At the hybrid DFT (HSE06) level, a sheet of ZrSnS2Se2 shows an electron affinity of 6.08 eV. According to SevenNet-0 (machine-learned potential), cubic manganese [Fm-3m] has a bulk modulus of 253 GPa. Experimentally, Mn (α, I-43m) has a bulk modulus of 120 GPa. At the MACE-MPA-0 (machine-learned potential) level, Co2Si-type dinickel germanide shows a volume of 11.9 Å³ per atom. At the DFT-LDA level, FeB-type titanium monosilicide [Pnma] (+3% biaxial strain in the (100) plane, other dimensions held) shows a density of states within about 0.2 eV of the Fermi level of 0.316 states/eV per atom, an energy relative to the unstrained cell of 29.54 meV/atom and a mean in-plane stress, positive in tension of 10.41 GPa. At the DFT (PBEsol) level, α-gallium nitride shows a formation energy of -0.61 eV per atom. When GaN (P63mc) is measured, the formation enthalpy is -100 kJ/mol, or -0.54 eV/atom. According to optB88-vdW, monoclinic SnAl5 [C2/m] (remark: doubtful) has a density of states within about 0.2 eV of the Fermi level of 0.395 states/eV per atom. According to DFT-LDA, orthorhombic Cr2ZrTiN4 [Pmm2] has a magnetic moment of 0.52 μB per atom. According to PBE+D3(BJ), trigonal CIPSe [P-31c] (+0.75% biaxial strain in the (0001) plane) has an energy relative to the unstrained cell of 0.885 meV/atom and a mean in-plane stress, positive in tension of 0.877 GPa. According to mBJ, rhombohedral AgScO2 [R-3m] has a calculated smallest direct gap of 4.023 eV. At the revTPSS level, ZrN [Fm-3m] (at 10 GPa) shows a density of states within about 0.2 eV of the Fermi level of 0.316 states/eV per atom and a mean Fermi velocity of 10.61 10⁵ m/s. At the PBE+D3(BJ) level, trigonal HfTaS3Se [P3m1] (-2.25% uniaxial strain along [1-100], other dimensions held) shows a mean distance to the nearest neighbour of 2.508 Å, a shortest distance from Hf to its first shell of neighbours of 2.503 Å and a longest distance from Hf to its first shell of neighbours of 2.518 Å. According to DFT (PBEsol), β-lithium aluminide has a density of states within about 0.2 eV of the Fermi level of 0.198 states/eV per atom, a mean Fermi velocity of 5.392 10⁵ m/s, a shear modulus (Hill average) of 34.74 GPa, a Young's modulus (Hill average) of 84.55 GPa, an elastic constant C11 of 72.20 GPa and an elastic constant C12 of 38.52 GPa. According to DFT (PBE), trigonal Nb6WC2As5 [P3m1] (remark: doubtful: it includes the strain energy of another functional's geometry) has a formation energy of -0.36 eV per atom. At the MACE-MPA-0 (machine-learned potential) level, tetragonal Li5HfNAs2 [P4/mmm] (remark: without LO-TO splitting) shows a highest zone-center phonon of 569 cm⁻¹. At the DFT (PBEsol) level, PdPtNi6 [Pmm2] (spins ferromagnetic) shows a volume of 11.6 Å³ per atom. At the DFT (PBEsol) level, trigonal Ga3Al3Sb5P [P3m1] shows a volume of 27.8 Å³ per atom.